When Ga4Te2SeS (P3m1) is calculated with MACE-MPA-0+D3(BJ) (machine-learned potential), the isotropic shear modulus μ (Hill approximation) is 18.18 GPa, the VRH Young's modulus is 46.08 GPa, the elastic tensor component C11 is 73.68 GPa, the elastic tensor component C12 is 23.59 GPa, the elastic tensor component C13 is 16.49 GPa and the elastic tensor component C33 is 46.33 GPa.

When ZnK4AsP (R3m) is calculated with PET-OMat-S (machine-learned potential), the isotropic shear modulus μ (Hill approximation) is 7.37 GPa, the VRH Young's modulus is 19.09 GPa and the maximum zone-centre phonon frequency ω_max of the modelled cell is 379.3 cm-1.

When BiSbTe3 (P2/m) is calculated with DFT-LDA, the isotropic shear modulus μ (Hill approximation) is 26.33 GPa, the VRH Young's modulus is 65.84 GPa and the Poisson's ratio νH in the Hill approximation is 0.250.

When Mo3W (Cmme) is calculated with PET-OMat-S (machine-learned potential), the isotropic shear modulus μ (Hill approximation) is 118.3 GPa and the VRH Young's modulus is 307.8 GPa.

When NiRuGeSi (P2_1) is calculated with PET-OMat-S (machine-learned potential), the isotropic shear modulus μ (Hill approximation) is 70.79 GPa and the VRH Young's modulus is 186.7 GPa.

When BiY3Se4 (Pm-3m) is calculated with MACE-MPA-0 (machine-learned potential), the isotropic shear modulus μ (Hill approximation) is 13.54 GPa, the VRH Young's modulus is 38.12 GPa and the maximum zone-centre phonon frequency ω_max of the modelled cell is 164.4 cm-1.

When Zr4VTa3C4N4 (P3m1) is calculated with SevenNet-l3i5 (machine-learned potential), the isotropic shear modulus μ (Hill approximation) is 96.53 GPa, the VRH Young's modulus is 257.6 GPa, the elastic tensor component C11 is 398.1 GPa, the elastic tensor component C12 is 173.8 GPa, the elastic tensor component C13 is 160.9 GPa and the elastic tensor component C33 is 571.8 GPa.

We ran PET-OMat-S (machine-learned potential) on In5GaP3As3 (P31m) and found that its isotropic shear modulus μ (Hill approximation) is 29.15 GPa, its VRH Young's modulus is 74.09 GPa, its maximum zone-centre phonon frequency ω_max of the modelled cell is 307.4 cm-1, its energy of mixing ΔE_mix (reference states: In2PAs and Ga2PAs, both in space group P3m1) is 10.96 meV atom⁻¹, its Poisson's ratio νH in the Hill approximation is 0.271 and its HV (empirical estimate) is 4.402 GPa.

When cubic zirconium mononitride is calculated with PET-OMAD-S (machine-learned potential), the isotropic shear modulus μ (Hill approximation) is 134.1 GPa, the VRH Young's modulus is 339.1 GPa, the elastic tensor component C11 is 530.4 GPa, the elastic tensor component C12 is 94.75 GPa and the elastic tensor component C44 is 95.85 GPa. As measured, it has a shear modulus of 160 GPa, a Young's modulus of 510 GPa (fcc), a C11 of 471 GPa (295 K, neutron scattering), a C12 of 88 GPa (rock salt) and a C44 of 138 GPa (295 K, neutron scattering).

We ran GGA-PBE on YPtSb (F-43m) and found that its isotropic shear modulus μ (Hill approximation) is 47.00 GPa, its VRH Young's modulus is 121.2 GPa, its elastic tensor component C11 is 157.0 GPa, its elastic tensor component C12 is 65.44 GPa, its elastic tensor component C44 is 47.85 GPa and its Poisson's ratio νH in the Hill approximation is 0.289.

We ran MACE-MPA-0 (machine-learned potential) on Sc2Al5InO12 (R3) and found that its isotropic shear modulus μ (Hill approximation) is 101.8 GPa, its VRH Young's modulus is 258.5 GPa, its elastic tensor component C11 is 370.6 GPa, its elastic tensor component C12 is 159.0 GPa, its elastic tensor component C13 is 95.56 GPa and its elastic tensor component C33 is 276.8 GPa.

We ran GGA-PBEsol on MgGeN2 (R3m) and found that its isotropic shear modulus μ (Hill approximation) is 69.98 GPa, its VRH Young's modulus is 179.8 GPa, its elastic tensor component C11 is 261.2 GPa, its elastic tensor component C12 is 94.07 GPa and its elastic tensor component C13 is 59.96 GPa.

We ran MACE-MPA-0 (machine-learned potential) on GeSiO4 (C222_1) and found that its isotropic shear modulus μ (Hill approximation) is 31.10 GPa and its VRH Young's modulus is 57.71 GPa.

We ran SevenNet-l3i5+D3(BJ) (machine-learned potential) on zinc germanium nitride (R3m) and found that its isotropic shear modulus μ (Hill approximation) is 72.61 GPa, its VRH Young's modulus is 190.5 GPa, its elastic tensor component C11 is 291.3 GPa, its elastic tensor component C12 is 133.4 GPa, its elastic tensor component C13 is 87.35 GPa and its elastic tensor component C33 is 319.2 GPa.

We ran PET-OMat-S (machine-learned potential) on Mg3Li2As2Se (P4/mmm) and found that its isotropic shear modulus μ (Hill approximation) is 24.59 GPa, its VRH Young's modulus is 63.56 GPa, its elastic tensor component C11 is 85.61 GPa, its elastic tensor component C12 is 49.89 GPa, its elastic tensor component C13 is 24.39 GPa and its elastic tensor component C33 is 92.39 GPa.

When Al3ZnC3 (R3m) is calculated with PET-OMat-S (machine-learned potential), the isotropic shear modulus μ (Hill approximation) is 72.87 GPa, the VRH Young's modulus is 187.7 GPa, the elastic tensor component C11 is 265.6 GPa, the elastic tensor component C12 is 127.0 GPa, the elastic tensor component C13 is 76.32 GPa and the elastic tensor component C33 is 244.4 GPa.

When PbMgSSe (R3m) is calculated with GGA-PBEsol, the isotropic shear modulus μ (Hill approximation) is 32.61 GPa, the VRH Young's modulus is 83.46 GPa, the elastic tensor component C11 is 99.71 GPa and the elastic tensor component C12 is 39.81 GPa.

We ran PET-OMat-S (machine-learned potential) on Pt2HfSe5Te (Cm) (remark: doubtful: it relaxed to a cell whose proportions differ from the given one's by over 8%) and found that its isotropic shear modulus μ (Hill approximation) is 9.37 GPa, its VRH Young's modulus is 23.47 GPa, its Poisson's ratio νH in the Hill approximation is 0.253, its polycrystalline longitudinal sound velocity is 1.947 km/s, its transverse wave speed cT in a polycrystalline solid is 1.120 km/s and its θD from elastic constants is 123.5 K.

When CoRuCu2Al8 (I4/mmm) is calculated with MACE-MPA-0 (machine-learned potential), the isotropic shear modulus μ (Hill approximation) is 60.50 GPa, the VRH Young's modulus is 154.2 GPa and the maximum zone-centre phonon frequency ω_max of the modelled cell is 392.3 cm-1.

We ran PET-OMAD-S (machine-learned potential) on Hf4AgZnAl2Ga4 (P-1) and found that its isotropic shear modulus μ (Hill approximation) is 75.02 GPa, its VRH Young's modulus is 186.0 GPa, its maximum zone-centre phonon frequency ω_max of the modelled cell is 392.8 cm-1 and its energy of mixing ΔE_mix (reference states: Hf4AgZnAl6 and Hf4AgZnGa6, both in space group C2/m) is -10.72 meV atom⁻¹.

When Mo2WC3 (Cm) is calculated with PET-OMat-S (machine-learned potential), the isotropic shear modulus μ (Hill approximation) is 239.1 GPa, the VRH Young's modulus is 585.8 GPa, the Poisson's ratio νH in the Hill approximation is 0.225, the polycrystalline longitudinal sound velocity is 7.864 km/s, the transverse wave speed cT in a polycrystalline solid is 4.685 km/s and the θD from elastic constants is 706.0 K.

When NbTaC2 (P-6m2) is calculated with PET-OMAD-S (machine-learned potential), the isotropic shear modulus μ (Hill approximation) is 77.90 GPa, the VRH Young's modulus is 210.9 GPa, the elastic tensor component C11 is 316.8 GPa, the elastic tensor component C12 is 273.3 GPa, the elastic tensor component C13 is 86.57 GPa and the elastic tensor component C33 is 650.8 GPa.

When Se2S (C2) is calculated with PET-OMat-S+D3(BJ) (machine-learned potential), the isotropic shear modulus μ (Hill approximation) is 11.15 GPa, the VRH Young's modulus is 28.44 GPa and the Poisson's ratio νH in the Hill approximation is 0.275.

When corundum (aluminum oxide) is calculated with PBEsol+D3(BJ), the isotropic shear modulus μ (Hill approximation) is 158.6 GPa, the VRH Young's modulus is 390.6 GPa, the elastic tensor component C11 is 464.7 GPa, the elastic tensor component C12 is 151.0 GPa, the elastic tensor component C13 is 121.9 GPa and the elastic tensor component C33 is 466.5 GPa. Experimentally, it has a shear modulus of 159.1 GPa (dynamic measurement), a Young's modulus of 400 GPa (rhombohedral, ceramic, 293 K), a C11 of 495 GPa (sapphire, 293 K), a C12 of 163 GPa (corundum, single crystal, adiabatic), a C13 of 116 GPa (corundum, 298 K) and a C33 of 501 GPa (trigonal).

We ran rigid-ion Morse (force field) on Ti2GeO6 (C222) and found that its isotropic shear modulus μ (Hill approximation) is 18.57 GPa, its VRH Young's modulus is 52.40 GPa, its maximum zone-centre phonon frequency ω_max of the modelled cell is 1006 cm-1, its Poisson's ratio νH in the Hill approximation is 0.411, its polycrystalline longitudinal sound velocity is 6.813 km/s and its transverse wave speed cT in a polycrystalline solid is 2.652 km/s.

When HfWO4 (P21) is calculated with GGA-PBEsol (remark: doubtful), the isotropic shear modulus μ (Hill approximation) is 102.6 GPa, the VRH Young's modulus is 271.7 GPa, the Poisson's ratio νH in the Hill approximation is 0.324, the polycrystalline longitudinal sound velocity is 5.995 km/s, the transverse wave speed cT in a polycrystalline solid is 3.058 km/s and the θD from elastic constants is 462.2 K.

When NiCoB2 (P2_1/m) is calculated with PET-OMat-S (machine-learned potential), the isotropic shear modulus μ (Hill approximation) is 122.2 GPa, the VRH Young's modulus is 319.0 GPa, the Poisson's ratio νH in the Hill approximation is 0.306, the polycrystalline longitudinal sound velocity is 7.730 km/s, the transverse wave speed cT in a polycrystalline solid is 4.089 km/s and the θD from elastic constants is 682.9 K.

When GaInS3 (R3c) is calculated with PET-OMat-S (machine-learned potential), the isotropic shear modulus μ (Hill approximation) is 17.75 GPa, the VRH Young's modulus is 48.94 GPa, the maximum zone-centre phonon frequency ω_max of the modelled cell is 337.4 cm-1, the energy of mixing ΔE_mix (reference states: In2S3 and Ga2S3, both in space group R-3c) is 14.46 meV atom⁻¹, the Poisson's ratio νH in the Hill approximation is 0.379 and the polycrystalline longitudinal sound velocity is 4.503 km/s.

We ran MACE-MPA-0 (machine-learned potential) on NiPdCo (I4mm) and found that its isotropic shear modulus μ (Hill approximation) is 87.68 GPa, its VRH Young's modulus is 227.3 GPa, its elastic tensor component C11 is 313.7 GPa, its elastic tensor component C12 is 88.88 GPa, its elastic tensor component C13 is 152.0 GPa and its elastic tensor component C33 is 260.5 GPa.

When NiRuSi2 (P2_1) is calculated with PET-OMat-S (machine-learned potential), the isotropic shear modulus μ (Hill approximation) is 92.94 GPa, the VRH Young's modulus is 243.2 GPa and the Poisson's ratio νH in the Hill approximation is 0.308.

When Sn2SiGeO8 (Immm) is calculated with rigid-ion Morse (force field), the isotropic shear modulus μ (Hill approximation) is 129.4 GPa, the VRH Young's modulus is 331.8 GPa, the maximum zone-centre phonon frequency ω_max of the modelled cell is 939.5 cm-1 and the energy of mixing ΔE_mix (reference states: SnGeO4 and SnSiO4, both in space group Cmmm) is 7.380 meV atom⁻¹.

We ran GGA-PBE on KNa5Au2O2 (I4/mmm) and found that its isotropic shear modulus μ (Hill approximation) is 21.77 GPa, its VRH Young's modulus is 53.84 GPa and its maximum zone-centre phonon frequency ω_max of the modelled cell is 351.4 cm-1.